First-principles data

crystal & space group & case & method & result & experiment \\
\hline
Au$_{2}$O$_{3}$Cl & R$\bar{3}$m & - & PBEsol & lattice constant a 6.686 Å; lattice constant c 14.98 Å; density 8.199 g/cm³; mean distance to the nearest neighbour 2.173 Å & - \\
TiHf2NbO8 & P2 & - & PBEsol & lattice constant a 5.555 Å; lattice constant b 5.558 Å; lattice constant c 5.756 Å; density 6.657 g/cm³; mean distance to the nearest neighbour 1.993 Å; β of the conventional cell 118.6 ° & - \\
AlGaScInO$_{6}$ & R3 & +0.75% uniaxial deformation along [0001] & PBEsol & lattice constant a 5.118 Å; lattice constant c 14.06 Å; density 5.506 g/cm³; mean distance to the nearest neighbour 1.955 Å; shortest distance from Ga to its first shell of neighbours 1.957 Å; longest distance from Ga to its first shell of neighbours 2.071 Å & - \\
Cs6MnO4 & P63mc & - & PBE+U & lattice constant a 10.27 Å; lattice constant c 7.052 Å & - \\
Al3B3N4P2 & Amm2 & - & PBE+D3(BJ) & lattice constant a 6.284 Å; lattice constant b 3.057 Å; lattice constant c 16.19 Å; density 2.470 g/cm³; mean distance to the nearest neighbour 1.620 Å & - \\
intermetallic FeCoPtNi & Pmm2 & -0.8% uniaxial deformation along [010] & PBEsol & lattice constant a 2.618 Å; lattice constant b 3.478 Å; lattice constant c 5.236 Å; density 12.84 g/cm³; mean distance to the nearest neighbour 2.497 Å; shortest distance from Fe to its first shell of neighbours 2.492 Å & - \\
SrCoSi$_{2}$ (strontium cobalt silicide) & I4/mmm & at 4 GPa & PBE & lattice constant a 3.720 Å; lattice constant c 22.34 Å; density 4.356 g/cm³; mean distance to the nearest neighbour 2.551 Å; mean distance from the Co site to its 4 nearest neighbours 2.218 Å & - \\
GdPt$_{4}$P$_{6}$ (gadolinium platinum phosphide) & C2/c & - & PBE+U & lattice constant a 8.201 Å; lattice constant b 8.112 Å; lattice constant c 11.51 Å; β of the conventional cell 90.70 ° & - \\
InGaAlAs3 & Imm2 & -1.5% biaxial strain in the (100) plane & PBE & lattice constant a 4.196 Å; lattice constant b 4.100 Å; lattice constant c 17.41 Å; density 4.836 g/cm³; mean distance to the nearest neighbour 2.504 Å; shortest distance from In to its first shell of neighbours 2.618 Å & - \\
intermetallic Ir$_{3}$AgCu$_{4}$Al$_{8}$ & Cm & -0.5% equibiaxial strain in (100) & PBE & lattice constant a 17.35 Å; lattice constant b 4.196 Å; lattice constant c 7.242 Å; density 7.945 g/cm³; mean distance to the nearest neighbour 2.503 Å; shortest distance from Al to its first shell of neighbours 2.429 Å & - \\
Cs$_{2}$CuNbSe$_{4}$ (cesium copper niobium selenide) & Fddd & +4.5% uniaxial deformation along [001] & PBEsol & lattice constant a 5.722 Å; lattice constant b 14.22 Å; lattice constant c 26.30 Å; density 4.582 g/cm³; mean distance to the nearest neighbour 2.717 Å; shortest distance from Se to its first shell of neighbours 2.410 Å & Cs2CuNbSe4 (Fddd): a = 5.804, b = 14.486, c = 25.418 Å (293 K, X-ray diffraction, on the paper's own axes) \\
matlockite PbFCl & - & - & PBE & lattice constant a 4.141 Å; lattice constant c 7.375 Å; density 6.873 g/cm³; mean distance to the nearest neighbour 2.749 Å & a = 4.1, c = 7.22 Å (matlockite, single crystal, X-ray rotation and Laue), density 7.111 g/cm³ (matlockite, X-ray density) \\
W3Mo & P2/m & - & PBE & lattice constant a 2.755 Å; lattice constant b 4.492 Å; lattice constant c 5.278 Å; density 16.71 g/cm³; mean distance to the nearest neighbour 2.752 Å; β of the conventional cell 100.0 ° & - \\
Si & I-43m & - & PBE & lattice constant a 10.10 Å; density 2.081 g/cm³; mean distance to the nearest neighbour 2.357 Å; shortest distance from Si to its first shell of neighbours 2.351 Å; longest distance from Si to its first shell of neighbours 2.415 Å & Si (diamond type, Fd-3m): density 2.33 g/cm³ \\
intermetallic Ti$_{2}$Sn & P6$_{3}$/mmc & -1% equibiaxial strain in (0001) & PBEsol & lattice constant a 4.644 Å; lattice constant c 5.586 Å; density 6.825 g/cm³; mean distance to the nearest neighbour 2.719 Å; shortest distance from Ti to its first shell of neighbours 2.681 Å; longest distance from Ti to its first shell of neighbours 3.023 Å & unstrained Ti2Sn (Ni2In type, P63/mmc): a = 4.653, c = 5.7 Å \\
InGaAlN$_{3}$ (indium gallium aluminum nitride) & Cmc2$_{1}$ & - & PBEsol & lattice constant a 3.257 Å; lattice constant b 17.07 Å; lattice constant c 5.308 Å; density 5.707 g/cm³; mean distance to the nearest neighbour 1.936 Å; shortest distance from Al to its first shell of neighbours 1.877 Å & - \\